r²SCAN run on monoclinic Zr₂Ni₄Zn₃ (C2/m, no. 12) finished: mean atomic volume = 13.8 Å^3/atom
r²SCAN run on triclinic Sr₇NiRh₈Te₈O₄₈ (P1, no. 1) finished: mean atomic volume = 14.0 Å^3/atom
HSE06 run on tetragonal Ba₃SnO₅ (P4/ncc, no. 130) finished: mean atomic volume = 19.9 Å^3/atom
r²SCAN run on hexagonal Zr₂N₂Se (P6₃/mmc, no. 194) finished: mean atomic volume = 15.3 Å^3/atom
r²SCAN run on rhombohedral InGeTe (R3̄m, no. 166) finished: mean atomic volume = 32.3 Å^3/atom
r²SCAN run on monoclinic Sr₃NbO₆ (P2₁/c, no. 14) finished: mean atomic volume = 15.2 Å^3/atom
r²SCAN run on monoclinic Sr₃CuZn₃ (C2/m, no. 12) finished: mean atomic volume = 27.4 Å^3/atom
r²SCAN run on Tm2Ti2O7 (Fd-3m) finished: mean atomic volume = 11.3 Å^3/atom
r2SCAN+rVV10 run on Cs2SnP2 (Ibam) finished: mean atomic volume = 36.6 Å^3/atom
r2SCAN+rVV10 run on Ba6ZrS8 (Fm-3m) finished: mean atomic volume = 32.7 Å^3/atom
r²SCAN run on Ba4Zr3O10 (I4/mmm) finished: mean atomic volume = 15.7 Å^3/atom
r2SCAN+rVV10 run on ZnBeSi2N4 (I-4) finished: mean atomic volume = 9.2 Å^3/atom
HSE06 run on orthorhombic MgMn₄O₈ (Imm2, no. 44) finished: mean atomic volume = 10.9 Å^3/atom
r²SCAN run on tetragonal NdRe₂Si₂B (P4/mmm, no. 123) finished: mean atomic volume = 15.8 Å^3/atom
HSEsol run on orthorhombic ordered Hg₀.₂₅Zn₀.₇₅Se (Pmn2₁, no. 31) finished: mean atomic volume = 23.7 Å^3/atom
r2SCAN+rVV10 run on tetragonal ordered Mg₀.₇₅Zn₀.₂₅Te (I4̄2m, no. 121) finished: mean atomic volume = 32.0 Å^3/atom
r²SCAN run on monoclinic Li₂FeGaO₄ (P2/m, no. 10) finished: mean atomic volume = 8.9 Å^3/atom
r2SCAN+rVV10 run on 2H-molybdenum disulfide finished: mean atomic volume = 18.1 Å^3/atom [experimental value: volume = 17.86 Å³/atom (diffraction)]
r²SCAN run on monoclinic Ba₁₅YZr₄Ti₁₂O₄₈ (Cm, no. 8) finished: mean atomic volume = 13.4 Å^3/atom
r²SCAN run on Ti2Ni (Fd-3m) finished: mean atomic volume = 14.8 Å^3/atom [experimental value: volume = 14.94 Å³/atom (diffraction)]
HSE06 run on cubic spinel zinc gallate, NSP calculation finished: mean atomic volume = 10.3 Å^3/atom
r²SCAN run on orthorhombic ZrVW (Imma, no. 74) finished: mean atomic volume = 17.5 Å^3/atom
r²SCAN run on monoclinic Sr₂ZnO₃ (C2/c, no. 15) finished: mean atomic volume = 15.1 Å^3/atom
r²SCAN run on trigonal Mo₂AlGe₃ (P3₂12, no. 153) finished: mean atomic volume = 14.9 Å^3/atom
r2SCAN+U+rVV10 run on monoclinic ZrMoO₄ (P2/c, no. 13) finished: mean atomic volume = 12.0 Å^3/atom
r²SCAN run on rhombohedral ordered HgSe₀.₂S₀.₈ (R3m, no. 160) finished: mean atomic volume = 26.7 Å^3/atom
r²SCAN run on Ca3Co(CN)3 (P63/m) finished: mean atomic volume = 15.2 Å^3/atom
r²SCAN run on Ni27GeSi26 (Pm-3m) finished: mean atomic volume = 11.0 Å^3/atom
r²SCAN run on Mo27C26 (P-6m2), no spin finished: mean atomic volume = 10.5 Å^3/atom
r²SCAN run on monoclinic CuAlTeSe (Cc, no. 9) finished: mean atomic volume = 24.3 Å^3/atom
r2SCAN+rVV10 run on monoclinic Tl₂TeO₂F₄ (C2/m, no. 12) finished: mean atomic volume = 16.3 Å^3/atom
r2SCAN+rVV10 run on monoclinic Bi₂₄WSb₇Te₄₈ (Cm, no. 8) finished: mean atomic volume = 35.5 Å^3/atom